Calculated properties

Task: estimate the HSE06+D3 result for Sn2P2S6 in Pc.
Answer: calculated least direct gap 2.48 eV

Q: What does MS2 give for lawrencite (FeCl2) in R-3m?
A: The calculated least direct gap is 1.13 eV.

Q: What does HLE17 give for α-Zn2BaAs2 in Pnma (at the r²SCAN equilibrium geometry)?
A: The calculated least direct gap is 0.89 eV.

Q: What does rev-vdW-DF2 give for orthorhombic perovskite ZrBaS3?
A: The calculated least direct gap is 1.02 eV.
As measured, it has a band gap of 1.88 eV (powder, diffuse reflectance).

Task: estimate the HSE06, corrected for spin-orbit coupling result for the osmium silicide Os2Si3 in Pbcn.
Answer: calculated least direct gap 1.40 eV
When Os2Si3 (Pbcn) is measured, the band gap is 2.3 eV (direct, approximate).

Q: What does HSE06 with spin-orbit coupling give for β-AgI in P63mc (on the r2SCAN+rVV10 structure)?
A: The calculated least direct gap is 2.25 eV.
In the lab, AgI (P63mc) shows a band gap of 2.8 eV (wurtzite, 300 K).

Q: What does HSE06 with spin-orbit coupling give for Ag5SbS4 in Cmc21 (on the r2SCAN structure)?
A: The calculated least direct gap is 1.54 eV.
Measurements on it find a band gap of 1.6 eV (stephanite).

Q: What does r2SCANh give for K2Si4O9 in P63/m?
A: The calculated least direct gap is 6.84 eV.

Q: What does LC-ωPBE give for CdEuGeSe4 in Ama2 (based on the r²SCAN-rVV10 crystal structure)?
A: The calculated least direct gap is 6.42 eV.
As measured, it has a band gap of 2.25 eV.

Q: What does DFT (LDA) give for CdCl2-type NiCl2?
A: The calculated least direct gap is 0.88 eV.
Experiment gives it a band gap of 4.7 eV.

Q: What does r2SCANh give for Hg3Bi2S2Cl8 in C2/m?
A: The calculated least direct gap is 4.03 eV.
In experiments on it, the band gap is 3.26 eV (optical measurement).

Task: estimate the hybrid DFT (HSE06) result for double perovskite Ba2MgWO6 in Fm-3m.
Answer: calculated least direct gap 4.47 eV

Q: What does G0W0 from r2SCAN give for defect chalcopyrite Ga2ZnSe4 in I-4 (at the r²SCAN equilibrium geometry)?
A: The calculated least direct gap is 2.90 eV.
Experiment gives it a band gap of 2.47 eV (powder, 295 K, diffuse reflectance).

Task: estimate the r2SCANh result for zircon-type ScPO4 in I41/amd.
Answer: calculated least direct gap 6.55 eV

Task: estimate the revTPSS result for Ag7PbP3S12 in P21/c (remark: it relaxed far from the starting structure).
Answer: calculated least direct gap 1.59 eV

Q: What does HISS give for Dy2S3 in Pnma (on the r2SCAN structure) (remark: 4f levels left out)?
A: The calculated least direct gap is 1.90 eV.
In the lab, it shows a band gap of 1.77 eV (orthorhombic).

Task: estimate the HSEsol result for Tl-2212 (Cu2CaBa2Tl2O8).
Answer: calculated least direct gap 1.75 eV

Task: estimate the PBE0 result for ThOTe in P4/nmm (on the r2SCAN structure) (remark: it relaxed far from the starting structure).
Answer: calculated least direct gap 2.07 eV
In experiments on it, the optical gap is 1.45 eV (at an unstated temperature, by optical absorption, on a single crystal).

Q: What does BEEF-vdW give for R-phase FeBiO3?
A: The calculated least direct gap is 1.26 eV.

Q: What does DFT (LDA) give for the barium zinc fluoride BaZnF4 in Cmc21?
A: The calculated least direct gap is 4.70 eV.

Q: What does hybrid DFT (HSE06) give for the scandium chloride ScCl3 in R-3?
A: The calculated least direct gap is 5.52 eV.

Task: estimate the B3LYP result for chalcopyrite AgAlSe2 in I-42d.
Answer: calculated least direct gap 2.49 eV
Experimentally, it has a band gap of 2.55 eV (chalcopyrite).

Q: What does HSE06+D3 give for ZnSc2S4 in Fd-3m?
A: The calculated least direct gap is 1.51 eV.
When ZnSc2S4 (Fd-3m) is measured, the band gap is 2.07 eV (powder, diffuse reflectance).

Task: estimate the hybrid DFT (HSE06) result for the cesium antimonide Cs2Sb in Pnma.
Answer: calculated least direct gap 0.73 eV